AgCd2InS4 (I-42m), -3% equibiaxial strain in (001) | PET-OMat-S (machine-learned potential) | lowest optical phonon at the zone centre (negative if imaginary) 38.94 cm⁻¹
Y2PtAg (Fm-3m) | optPBE-vdW (remark: without LO-TO splitting) | highest zone-center phonon frequency 164 cm⁻¹
PdTe2 (palladium ditelluride) (Pnnm), keeping the NiTe2 lattice | optB88-vdW (remark: without LO-TO splitting) | highest zone-center phonon frequency 192 cm⁻¹
Al3Ga (Pm-3m) | HSE06 | density of states within about 0.2 eV of the Fermi level 0.309 states/eV per atom | mean Fermi velocity 15.23 10⁵ m/s
VInF3 (Pm-3m), -1% biaxial strain in the (111) plane | HSE06 | volume 14.8 Å³ per atom
WVC2 (P31m), keeping the WTiC2 lattice | PBEsol | resistivity at 300 K 55.3 μΩ cm
FeAsTe (P2_1/c), ε = -3% along [010], all other strain components zero | N12 (remark: without LO-TO splitting) | highest zone-center phonon frequency 366 cm⁻¹
ScHfZn4 (P4/mmm) | r2SCAN | volume 16.6 Å³ per atom
Ag2S (silver sulfide) (Cmcm) | r²SCAN-L | volume 20.6 Å³ per atom [measured: Ag2S (P21/c): volume 18.93 Å³/atom (diffraction)]
Cd4Hg2Se4TeS (Cm) | r²SCAN-L | volume 29.9 Å³ per atom
Ag2ZnTiS2Te2 (Fmm2) | PET-OMAD-S (machine-learned potential) (remark: without LO-TO splitting) | highest zone-center phonon frequency 392 cm⁻¹
Cd2AgGaTe4 (I-42m) | LDA | mean electron effective mass 0.04 electron masses